tetragonal CsBrF (space group I4/mmm, no. 139) by DFT (PBEsol) (remark: without LO-TO splitting) => highest zone-center phonon frequency 285 cm⁻¹
tetragonal Ni6SnAs (space group P4/mmm, no. 123) by N12 => formation energy -0.3 eV per atom
cubic Mg3ZnTe4 (space group P-43m, no. 215) by DFT (r2SCAN) => volume 32 Å³ per atom
orthorhombic ZnNiO2 (space group Pmmm, no. 47) by DFT (r2SCAN) (remark: doubtful) => hole mass (harmonic mean over directions) 1.050 m_e
tetragonal ScRu2GeP (space group I4mm, no. 107) by DFT (PBEsol) => formation energy -0.8 eV per atom
LiMgTlO3 (space group Imm2) by MACE-MPA-0+D3(BJ) (machine-learned potential) => shear modulus (Hill average) 40.95 GPa, Young's modulus (Hill average) 107.9 GPa, Poisson's ratio (Hill average) 0.317, longitudinal speed of sound in a polycrystal 4.653 km/s, transverse speed of sound in a polycrystal 2.408 km/s, elastic Debye temperature 359.6 K
Mg3BN3 (space group P4/mmm) by DFT (r2SCAN) => volume 11 Å³ per atom [experiment: Mg3BN3 (P63/mmc): volume = 12.46 Å³/atom (diffraction)]
hexagonal TaZrN2 (space group P-62m, no. 189) by DFT (PBEsol) (remark: without LO-TO splitting) => highest zone-center phonon frequency 617 cm⁻¹
triclinic BeZnPb2Sb2As2 (space group P1, no. 1) by DFT (r2SCAN) => volume 28 Å³ per atom
cubic NiCu3 (space group Pm-3m, no. 221), constrained to the NiPt3 lattice by HSE12s (remark: doubtful) => density of states within about 0.2 eV of the Fermi level 0.338 states/eV per atom, spin polarisation near the Fermi level -21.82 %
monoclinic RhCo3Pt2 (space group P2/m, no. 10) by DFT (r2SCAN) => volume 13 Å³ per atom
MoW3O12 (space group Pm), +1.6% biaxial strain in the (001) plane, other dimensions held by DFT (PBEsol) => lowest optical phonon at the zone centre (negative if imaginary) -197.8 cm⁻¹
tetragonal LiIn2PS2 (space group I-4m2, no. 119) by LAK (remark: doubtful: it includes the strain energy of another functional's geometry) => formation energy -1.0 eV per atom
hexagonal WMoS4 (space group P-6m2, no. 187), +3% (0001) biaxial strain by HSE06+D3(BJ) => theoretical smallest direct gap 1.546 eV [experiment: unstrained WMoS4 (alloy, P63/mmc): smallest direct gap = 1.92 eV (80 K, reflectance)]
MoGaAs (space group P4/nmm) by PET-OMat-S (machine-learned potential) => bulk modulus 143 GPa
trigonal Mg2Ga2Se5 (space group P-3m1, no. 164) by DFT-LDA => formation energy -0.9 eV per atom
tetragonal AgCuHgPbTe4 (space group I-4, no. 82) by hybrid DFT (HSE06) => volume 33 Å³ per atom
rhombohedral VFe3O6 (space group R3, no. 146) by DFT (PBEsol) (remark: not the ground state; doubtful: two programs disagree under PBEsol) => energy of mixing from Fe2O3 and V2O3 in the R-3c structure 38.31 meV/atom
orthorhombic TiNi (space group Pnma, no. 62) by vdW-DF-cx => volume 13 Å³ per atom [experiment: TiNi (P21/m): volume = 13.64 Å³/atom (diffraction)]
triclinic GeO2 (space group P1, no. 1) by DFT (PBEsol) (remark: doubtful) => mean distance to the nearest neighbour 1.750 Å, mean distance from the Ge site to its 4 nearest neighbours 1.755 Å
hexagonal BaAu3Ag2 (space group P6/mmm, no. 191) by DFT-LDA (remark: doubtful: it includes the strain energy of another functional's geometry) => formation energy -0.3 eV per atom
cubic Cs2SrCdCl6 (space group Fm-3m, no. 225), +1.6% (110) biaxial strain by PBEsol+D3 => volume 32 Å³ per atom
rhombohedral Cs4BeAs2 (space group R-3m, no. 166) by PET-OMat-S (machine-learned potential) => bulk modulus 11 GPa
orthorhombic Ga2Al2As3Sb (space group Cmm2, no. 35), uniaxial strain ε = +1% along [010] by DFT (r2SCAN) (remark: without LO-TO splitting) => highest zone-center phonon frequency 361 cm⁻¹
tetragonal AgHg2AlTe4 (space group I-42m, no. 121) by DFT (r2SCAN) => hole mass (harmonic mean over directions) 0.242 m_e
monoclinic Sr2P2O7 (space group C2/m, no. 12) by r2SCAN+D3(BJ) => volume 15 Å³ per atom [experiment: Sr2P2O7 (Pna21): volume = 14.42 Å³/atom (diffraction)]
hexagonal Ru5Al (space group P-62m, no. 189) by PET-OMat-S (machine-learned potential) => formation energy -0.1 eV per atom
trigonal NaLi2InP2 (space group P-3m1, no. 164) by PET-OMat-S+D3(BJ) (machine-learned potential) => volume 16 Å³ per atom
rhombohedral K3SbS3 (space group R3m, no. 160) by DFT (PBEsol) => elastic constant C33 40.68 GPa, elastic constant C44 8.23 GPa, Poisson's ratio (Hill average) 0.370, longitudinal speed of sound in a polycrystal 2.765 km/s, transverse speed of sound in a polycrystal 1.256 km/s, elastic Debye temperature 136.5 K
hexagonal Hf4AuC2As (space group P-6m2, no. 187) by r2SCAN-L => volume 16 Å³ per atom
monoclinic Ba3SrMg2P4 (space group Cm, no. 8) by DFT (PBEsol) => bulk modulus 43 GPa
NaSr2LaSe4 (space group P2/m), -1.5% biaxial strain in the (001) plane by DFT (PBEsol) => theoretical band gap 1.3 eV